Crystal, Space group, Method, Volume [Å³/atom], experiment
FePO4, C2/c, r2SCAN+U, 13.3, FePO4 (P3121): volume = 13.73 Å³/atom (diffraction)